First-principles data

According to MACE-MPA-0 (machine-learned potential), Ti2ScN [R-3m] has a minimum optical phonon frequency ω_min at the Γ point (imaginary modes negative) of 66.13 1/cm.
According to HSE06, copper(I) phosphide (Cu3P) [Pm-3m] (remark: doubtful: the cell is unstable against strain in DFT) has an elastic tensor component C11 of 159.9 GPa, an elastic tensor component C12 of 9.69 GPa and an elastic tensor component C44 of -1.03 GPa.
According to PET-MAD-S 1.6 (machine-learned potential), Cu2Au3Sb [Cmmm] (remark: without LO-TO splitting) has a highest phonon wavenumber at q = 0 (without LO–TO splitting) of 141 1/cm.
According to PBEsol, magnesium metasilicate (MgSiO3) [P21/c] (+3% equibiaxial strain in (100), other strain components zero) has a minimum optical phonon frequency ω_min at the Γ point (imaginary modes negative) of 53.41 1/cm.
According to PBEsol+U, TbPdC2 [Amm2] (keeping the TbNiC2 lattice) has a calculated bandgap of 0.00 eV.
At the HSE06 level, NpPt2Ge2 [I4/mmm] (remark: not the ground state; doubtful: it relaxed to a cell whose proportions differ from the given one's by over 8%) shows a calculated bandgap of 0.00 eV.
At the r²SCAN+D3(BJ) level, CsScH2P2O8 [P21/c] (+4.5% strain along the [100] axis, no transverse cell relaxation) (remark: without LO-TO splitting) shows a highest phonon wavenumber at q = 0 (without LO–TO splitting) of 3648 1/cm.
At the HSE06+D3 level, alpha-krypton difluoride (pressurized to 1.5 GPa) shows an electron band mass of 1.02 m_e.
At the PBEsol level, CrFe3 [P-6m2] shows a volume per atom of 10.2 A^3/atom.
At the MACE-MPA-0 (machine-learned potential) level, TiPtCo2Si4 [Pm] shows a formation enthalpy of -0.52 eV/atom.
According to vdW-DF3-opt1, AuPF6 [Fm-3m] (keeping the AuAsF6 lattice) has a calculated bandgap of 1.20 eV.
In the lab, Y2O3 (Ia-3) shows a shear modulus of 65 GPa and a Young's modulus of 176 GPa (ceramic). At the PBEsol level, A-type Y2O3 [P-3m1] shows an arithmetic mean of the Voigt and Reuss shear moduli of 51.42 GPa, a VRH Young's modulus of 138.6 GPa, an elastic tensor component C11 of 259.2 GPa, an elastic tensor component C12 of 149.5 GPa and an elastic tensor component C13 of 101.3 GPa.
At the r2SCAN level, Sr2Cu2O5 [Pbam] (uniaxial strain ε = -1% along [001]) shows a volume per atom of 12.2 A^3/atom.
According to PBEsol, CaZrN2 [Imma] has a formation enthalpy of -1.54 eV/atom.
At the r2SCAN level, Hf5Ga2C3 [R-3m] shows a lattice parameter a of 3.282 Å, a lattice parameter c of 49.63 Å, a ρ of 11.49 g/cm^3 and a mean nearest-neighbour distance of 2.390 Å.
According to r2SCAN, Pd2B [Pnnm] has a longest Pd–X distance (X = first-shell neighbor) of 2.137 Å.
At the r2SCAN level, Ta2W5 [C2/m] shows an average distance from the W site to its first coordination shell of 2.870 Å.
At the PBEsol level, Fe3Co4Ni3 [P3m1] (remark: doubtful) shows a volume per atom of 10.2 A^3/atom.
At the RPA@r²SCAN level, HfTaV2C4 [C2/m] shows a formation enthalpy of -0.65 eV/atom.
According to v2-sregTM, ScHfIn [P4/nmm] has an average DOS within approximately ±0.2 eV of the Fermi level of 0.872 states/eV per atom.
When unstrained CaMoO4 (tetragonal scheelite, I41/a) is measured, the band gap is 3.79 eV (powder, UV-vis diffuse reflectance). According to GW (G₀W₀@PBE), powellite (calcium molybdate) (+4.5% [110]/[001] shear strain) has a calculated bandgap of 5.59 eV.
According to HSE06, Mg2Ge3 [C2/m] has a volume per atom of 19.4 A^3/atom.
At the r2SCAN level, niggliite (PtSn) shows an average DOS within approximately ±0.2 eV of the Fermi level of 0.350 states/eV per atom and a mean carrier speed at the Fermi energy of 10.15 10⁵ m/s.
At the PET-MAD-S 1.6 (machine-learned potential) level, HfPd9Ga2 [P4/mmm] shows a volume per atom of 15.1 A^3/atom.
At the r2SCAN level, Lu6TaO12 [R-3] (ε_biax = -3% in the (0001) plane) (remark: doubtful) shows a strain energy per atom of 28.31 meV per atom.
At the HSE06 level, TaWCo3Cu [R3m] shows a formation enthalpy of 0.04 eV/atom.
According to PBEsol, Zn2Pb3SnS6 [P3m1] has a ρ of 6.709 g/cm^3, a mean nearest-neighbour distance of 2.708 Å, a lattice parameter a of 3.915 Å and an average Zn-site bond length (6 nearest neighbors) of 2.634 Å.
At the HSE06 level, K2VCl5Br [I4mm] shows a net magnetization of 0.11 Bohr magnetons per atom.
According to rVV10, C4H10N4Se2 [P-1] (pressurized to 4 GPa) has an electron band mass of 1.95 m_e.
At the r2SCAN level, In6Al2O [Fm-3m] shows a volume per atom of 22.7 A^3/atom.
According to HSE06, ScTiP2 [P4/mmm] (remark: doubtful: it includes the strain energy of another functional's geometry) has a formation enthalpy of -1.39 eV/atom.
At the r²SCAN+D3(BJ)-ATM level, Ga6AlAsSb6 [Imm2] shows a volume per atom of 27.6 A^3/atom.